Calculations on TaNbP2 [Pmm2] with PBE yield a volume of 16.0 Å³ per atom. With PBE, we obtain for monoclinic HfMoO5 [Pm, No. 6] (+3% uniaxial strain along [100], other dimensions held) a hole mass (harmonic mean over directions) of 2.053 m_e, an energy relative to the unstrained cell of 5.499 meV/atom and a uniaxial stress, positive in tension of 4.119 GPa. With MACE-MPA-0 (machine-learned potential), we obtain for rhombohedral GaAlS3 [R-3, No. 148] a formation energy of -0.74 eV per atom. With LDA (VWN), we obtain for Ag6NAs [P-6m2] a computed band gap of 0.00 eV. With PBEsol, we obtain for rhombohedral ScCu3Se3 [R-3, No. 148] (-1.5% biaxial strain in the (0001) plane) (remark: doubtful) a mean electron effective mass of 0.26 electron masses. Calculations on monoclinic Lu2Si2O7 [P21/m, No. 11] with HSE06 yield a computed band gap of 6.86 eV. In experiments on Lu2Si2O7 (C2/m), the optical gap is 7.15 eV (10 K, exciton peak in synchrotron VUV luminescence excitation). With PBE, we obtain for monoclinic NaVO2 [C2/m, No. 12] a density of states within about 0.4 eV of the Fermi level of 0.547 states/eV per atom and a largest spin moment on one atom of 1.334 μB. Experimentally, it has an ordered moment of 0.98 μB (powder, for V). With PET-OMAD-S (machine-learned potential), we obtain for rhombohedral Zr4MoC5 [R-3m, No. 166] (+2.4% uniaxial strain along [0001]) a volume of 12.2 Å³ per atom. With PBEsol, we obtain for Sc2GaAlO6 [Cm] (on the lattice of In2GaAlO6) a computed band gap of 3.43 eV. Calculations on a two-dimensional (2D) nanosheet of HfNBr (+3% biaxial strain in its plane) with PBE0@PBE yield a computed smallest direct gap of 3.687 eV. Calculations on In5Sc3N8 [Cmm2] (+1.5% biaxial strain in the (010) plane) with CHGNet 0.3.0+D3(BJ) (machine-learned potential) yield a volume of 15.4 Å³ per atom. With MACE-MPA-0 (machine-learned potential), we obtain for a two-dimensional (2D) nanosheet of SnSeTe (+3.6% biaxial strain in its plane) a lowest optical phonon at the zone centre (negative if imaginary) of 94.10 cm⁻¹. Calculations on rhombohedral ZrTi2Nb2N5 [R3m, No. 160] with PET-MAD-S 1.6 (machine-learned potential) yield an elastic constant C44 of 172.7 GPa, a Poisson's ratio (Hill average) of 0.313, a longitudinal speed of sound in a polycrystal of 7.349 km/s, a transverse speed of sound in a polycrystal of 3.834 km/s and an elastic Debye temperature of 582.1 K. With EAM (force field), we obtain for orthorhombic FeCo2Ni [Cmmm, No. 65] (-1% biaxial strain in the (001) plane) an energy relative to the unstrained cell of 1.944 meV/atom and a mean in-plane stress, positive in tension of -3.063 GPa. Calculations on tetragonal SrGaSi2 [P4/mmm, No. 123] (at 0.5 GPa) with MS2 yield a density of states within about 0.2 eV of the Fermi level of 0.523 states/eV per atom. With SevenNet-0 (machine-learned potential), we obtain for trigonal GaBNP [P3m1, No. 156] a volume of 12.4 Å³ per atom. Calculations on SiGe [Imm2] with LDA yield a density of 4.003 g/cm³, a mean distance to the nearest neighbour of 2.373 Å, a lattice constant a of 3.900 Å, a lattice constant b of 3.903 Å, a lattice constant c of 16.47 Å and a mean distance from the Ge site to its 4 nearest neighbours of 2.396 Å. With PBE+D3(BJ), we obtain for trigonal W3SnS3Se5 [P3m1, No. 156] a volume of 20.0 Å³ per atom. With PBEsol, we obtain for CdZnO2 [P3m1] (-1.5% biaxial strain in the (0001) plane) an energy relative to the unstrained cell of 2.911 meV/atom and a mean in-plane stress, positive in tension of -2.109 GPa. Calculations on AgSbSSe [R3m] with MACE-MPA-0 (machine-learned potential) yield a volume of 29.4 Å³ per atom. With PBEsol, we obtain for trigonal ordered GaP0.5As0.5 [P3m1, No. 156] (+4.5% shear strain between [11-20] and [1-100]) a lowest optical phonon at the zone centre (negative if imaginary) of 62.16 cm⁻¹. Calculations on LaMnCo [Imma] (+3% biaxial strain in the (001) plane) with LDA (VWN) yield a density of states within about 0.2 eV of the Fermi level of 0.953 states/eV per atom, a spin polarisation near the Fermi level of -13.93 % and a largest spin moment on one atom of 2.761 μB. With PBEsol+D3(BJ), we obtain for trigonal ordered In0.5Al0.5P [P3m1, No. 156] an elastic constant C33 of 158.0 GPa, an elastic constant C44 of 29.54 GPa, a Poisson's ratio (Hill average) of 0.298, a Vickers hardness (empirical estimate) of 5.529 GPa, a longitudinal speed of sound in a polycrystal of 5.825 km/s and a transverse speed of sound in a polycrystal of 3.126 km/s. With PBE, we obtain for rhombohedral ordered Sn0.5Ge0.5Se0.5Te0.5 [R3m, No. 160] (-1% biaxial strain in the (11-20) plane) a lattice constant c of 21.48 Å, a density of 5.956 g/cm³, a mean distance to the nearest neighbour of 2.859 Å, a shortest distance from Se to its first shell of neighbours of 2.855 Å, a longest distance from Se to its first shell of neighbours of 3.088 Å and a strain normal to the (11-20) plane of 0.485 %.